Simulation summary

Task: estimate the B3LYP result for ZrS3 in P21/m (remark: it relaxed far from the starting structure).
Answer: computed min. direct gap 2.54 eV
Experiment gives it a smallest direct gap of 2.57 eV (ZrSe3 type, single crystal, E perpendicular to b, optical absorption).

Task: estimate the PBE0 result for Sr₂CaWO₆ in P2₁/c.
Answer: computed min. direct gap 5.52 eV
In the lab, it shows an optical gap of 3.6 eV (at room temperature, from the onset of optical absorption).

Task: estimate the PBE0 result for Na2Te in Fm-3m.
Answer: computed min. direct gap 3.52 eV

Task: estimate the HSE06 hybrid DFT result for monoclinic Bi₃FeMo₂O₁₂.
Answer: computed min. direct gap 3.67 eV

Q: What does BEEF-vdW give for K₂O₂ in Cmce?
A: The computed min. direct gap is 2.41 eV.

Q: What does PBE0 give for ErPO₄ in I4₁/amd (remark: 4f levels left out)?
A: The computed min. direct gap is 8.84 eV.

Q: What does r2SCAN0 give for KSb in P2₁/c (on the r2SCAN+rVV10 structure)?
A: The computed min. direct gap is 2.02 eV.
Measurements on KSb (P21/c) find a band gap of 0.9 eV.

Task: estimate the HISS result for Pb₂V₂O₅(SeO₃)₂ in P1̄ (on the r2SCAN structure).
Answer: computed min. direct gap 4.19 eV

Q: What does HSE06 hybrid DFT give for cooperite (PtS) (on the r2SCAN structure)?
A: The computed min. direct gap is 1.76 eV.
Experiment gives PtS (P42/mmc) an optical gap of 0.8 eV (300 K, direct).

Q: What does LAK give for BaAl₄Se₇ in Pc (on the r2SCAN+rVV10 structure)?
A: The computed min. direct gap is 3.19 eV.

Task: estimate the r2SCANh result for layered LiCoO2 in R-3m (on the r2SCAN+U structure).
Answer: computed min. direct gap 3.46 eV

Task: estimate the optB86b-vdW result for c-BP.
Answer: computed min. direct gap 3.43 eV
Measurements on BP (F-43m) find a smallest direct gap of 4.25 eV (film, photo- and electroreflectance).

Q: What does B3LYP give for M'-YTaO4 in P2/c (on the r2SCAN structure)?
A: The computed min. direct gap is 6.41 eV.
Experimentally, YTaO4 (C2/c) has a band gap of 5.0 eV (transmittance).

Task: estimate the r2SCAN0 result for RbY(TeO3)2 in Pnma (on the r2SCAN structure).
Answer: computed min. direct gap 5.24 eV

Task: estimate the r2SCAN0 result for inverse spinel CuFe2O4 in Imma.
Answer: computed min. direct gap 3.96 eV

Task: estimate the optB88-vdW result for Cs2AgBiBr6 in Fm-3m.
Answer: computed min. direct gap 2.27 eV
In the lab, Cs2AgBiBr6 (Fm-3m) shows a smallest direct gap of 2.5 eV (film, optical absorption).

Task: estimate the r2SCAN with spin-orbit coupling result for Cd₄As₂Br₃ in Pa3̄ (on the r2SCAN+rVV10 structure).
Answer: computed min. direct gap 1.48 eV

Task: estimate the r2SCAN+rVV10 result for HoN in Fm3̄m (remark: 4f levels left out).
Answer: computed min. direct gap 0.76 eV
Experimentally, HoN (Fm-3m) has a smallest direct gap of 1.48 eV (film, optical spectroscopy).

Task: estimate the LC-ωPBE result for pyrite-type RuSe₂ (on the r2SCAN structure).
Answer: computed min. direct gap 5.87 eV

Q: What does HSE06 with spin-orbit coupling give for hexagonal YAlO₃ in P6₃/mmc (on the r2SCAN structure)?
A: The computed min. direct gap is 5.70 eV.

Task: estimate the r2SCANh result for InGaO₃ II (on the r2SCAN structure).
Answer: computed min. direct gap 3.30 eV
Measurements on InGaO3 (β-Ga2O3 type, C2/m) find a band gap of 3.3 eV (approximate).

Task: estimate the CAM-B3LYP result for calomel (HgCl) (on the r2SCAN+rVV10 structure).
Answer: computed min. direct gap 6.58 eV

Q: What does PBE+D3 give for green phase BaSm₂CuO₅ (remark: 4f levels left out)?
A: The computed min. direct gap is 0.87 eV.

Task: estimate the RPBE result for orthorhombic LaFeO3 in Pnma.
Answer: computed min. direct gap 0.85 eV

Q: What does HSE06 hybrid DFT give for α-CaSiN₂?
A: The computed min. direct gap is 4.82 eV.
When it is measured, the optical gap is 4.5 eV (at an unstated temperature, by diffuse reflectance).

Task: estimate the G₀W₀@r2SCAN result for MnI2 in P-3m1 (on the r2SCAN+U+rVV10 structure).
Answer: computed min. direct gap 4.31 eV
When MnI2 (P-3m1) is measured, the band gap is 4.4 eV (film, 1 layer, scanning tunnelling microscopy and spectroscopy).

Q: What does G₀W₀@r2SCAN, plus r2SCAN's shift by spin-orbit coupling give for La₃LuSe₆ in Pnnm (on the r2SCAN+rVV10 structure)?
A: The computed min. direct gap is 1.32 eV.
As measured, La3LuSe6 (Pnnm) has a band gap of 1.26 eV (powder, diffuse reflectance).

Q: What does DFT (PBE) give for CuNb₃O₈ in P2₁/c?
A: The computed min. direct gap is 0.87 eV.
Experimentally, it has a smallest direct gap of 1.45 eV (powder, optical absorption edge).

Task: estimate the B3LYP result for half-Heusler LaPdBi.
Answer: computed min. direct gap 0.86 eV

Q: What does HSEsol give for AgIO₃ in Pca2₁?
A: The computed min. direct gap is 3.96 eV.
Measurements on AgIO3 (Pca21) find a band gap of 3.4 eV (approximate value).

Task: estimate the r2SCANh result for Cs₂CuNbSe₄ in Fddd (on the r2SCAN+rVV10 structure).
Answer: computed min. direct gap 2.87 eV

Task: estimate the evGW0 result for ferroelectric LiTaO₃ in R3c (on the r2SCAN structure).
Answer: computed min. direct gap 6.21 eV
In experiments on it, the smallest direct gap is 4.9 eV (298 K).